First-principles data

When LiCdP in R-3m is calculated with PET-OMAD-S+D3(BJ) (machine-learned potential), the volume is 18 Å³ per atom.
When pyrochlore Sc2Si2O7 in Fd-3m (at 4 GPa) is calculated with GGA-PBEsol, the volume is 9 Å³ per atom. As measured, Sc2Si2O7 (C2/m) at ambient pressure has a volume of 11.47 Å³/atom (diffraction).
We ran r²SCAN on InGa2N3 in P3m1 and found that its volume is 13 Å³ per atom.
We ran LDA on NiSi in P63/mmc and found that its volume is 15 Å³ per atom. In the lab, NiSi (Pnma) shows a volume of 12.09 Å³/atom (diffraction).
We ran SevenNet-l3i5 (machine-learned potential) on LaPd2Ag3 in P6/mmm and found that its volume is 21 Å³ per atom.
When CsZnP in P63/mmc is calculated with r²SCAN, the volume is 28 Å³ per atom.
We ran CHGNet 0.3.0 (machine-learned potential) on Ga2AlP3 in P3m1 (-1% biaxial strain in the (0001) plane) and found that its volume is 21 Å³ per atom.
When AgZnSO4F in C2/c is calculated with HSE06, the volume is 12 Å³ per atom.
We ran SOGGA on Ta5NbIr2Ni4 in I4/mmm and found that its volume is 14 Å³ per atom.
When 1T-NbS2 in P-3m1 is calculated with r2SCAN+rVV10, the volume is 20 Å³ per atom.
We ran LDA on CdSnPAs in I212121 and found that its volume is 26 Å³ per atom.
We ran PET-OMat-S (machine-learned potential) on AgTaS3 in Cmcm and found that its volume is 19 Å³ per atom. As measured, AgTaS3 (Cmcm) has a volume of 18.39 Å³/atom (diffraction).
We ran SevenNet-l3i5 (machine-learned potential) on Ti2Au4Ni2B in I4/mmm and found that its volume is 15 Å³ per atom.
When Cs2SnBrCl3I2 in Fmm2 (+3% biaxial strain in the (100) plane) is calculated with GGA-PBEsol, the volume is 36 Å³ per atom.
We ran PET-MAD-S 1.6 (machine-learned potential) on NaCaLaCl6 in P3 and found that its volume is 24 Å³ per atom.
When In2AlGaSbAs3 in Cm is calculated with r²SCAN, the volume is 27 Å³ per atom.
When CaAg2SiS4 in I-42m is calculated with vdW-DF-C09 (remark: doubtful: it relaxed to a cell whose proportions differ from the given one's by over 8%), the volume is 22 Å³ per atom.
We ran r2SCAN+rVV10 on Hf2NbIrO8 in Cmm2 and found that its volume is 12 Å³ per atom.
We ran HSE06 on Hf4V2CN in P-3m1 and found that its volume is 16 Å³ per atom.
We ran AM05+U on Hf2NiS4 in Cm and found that its volume is 18 Å³ per atom.
When Sc2FeAuC in P4/mmm (at 4 GPa) is calculated with GGA-PBEsol, the volume is 14 Å³ per atom.
When MnPtCu2 in I4/mmm is calculated with HSE06, the volume is 14 Å³ per atom.
We ran LDA+U on AlVO4 in F-43m and found that its volume is 21 Å³ per atom.
When Cs2HgSnS4 in C2 is calculated with LDA, the volume is 30 Å³ per atom.
We ran EAM (force field) on AuAg in P-3m1 and found that its volume is 17 Å³ per atom.
We ran vdW-DF on MgAlInS4 in P222 and found that its volume is 25 Å³ per atom.
We ran r²SCAN on CdSiN2 in I-42d (at 5 GPa) and found that its volume is 11 Å³ per atom.
We ran GGA-PBEsol on BaClBr in R-3m and found that its volume is 34 Å³ per atom.
When TiPt2 in I4/mmm is calculated with r2SCAN+D3(BJ)+SOC, the volume is 15 Å³ per atom.
We ran PET-OMat-S (machine-learned potential) on LaCo2In2B in P4/mmm and found that its volume is 18 Å³ per atom.
When Au2AsPO8 in C2 (+3.6% uniaxial strain along [010]) is calculated with SCAN+rVV10 (remark: doubtful: it relaxed to a cell whose proportions differ from the given one's by over 8%), the volume is 14 Å³ per atom.
We ran AM05 on Sn7Ge in I-42m and found that its volume is 26 Å³ per atom.